Crystal, Symmetry, Case, Method, Result, experiment
CaTiPt2Sn, I-4m2, -, HISS, lowest optical phonon frequency at Γ (imaginary shown as negative) 75.54 cm-1, -
SrC2-II, -, -, r2SCAN meta-GGA, theoretical VBM–CBM gap 2.52 eV, -
ScTiRh, "P4/nmm, #129", -, BEEF-vdW, theoretical VBM–CBM gap 0.00 eV, -
Ta2ZrV2N5, P3m1, on the lattice of Ta2NbV2N5, r2SCAN+SOC, density of states N(E) averaged over approximately EF ± 0.2 eV 0.225 states/eV per atom, -
Cu4ZnAl, C2/m, -0.75% biaxial strain in the (100) plane, HSE06 hybrid DFT, density of states N(E) averaged over approximately EF ± 0.2 eV 0.218 states/eV per atom; strain-induced change in total energy 1.038 meV per atom; ⟨σ∥⟩ (tension positive) -1.719 GPa, -
BeZn3Te4, "R3m, #160", -, DFT (PBEsol), theoretical smallest direct gap 1.597 eV, -
Zn2TiO4, "Imma, #74", -, DFT (PBEsol), average volume per atom 10.7 Å³/atom, Zn2TiO4 (P4322): volume = 10.81 Å³/atom (diffraction)
AgZn2AlO4, "I-42m, #121", -, r2SCAN+D4, electron band mass 0.27 m₀, -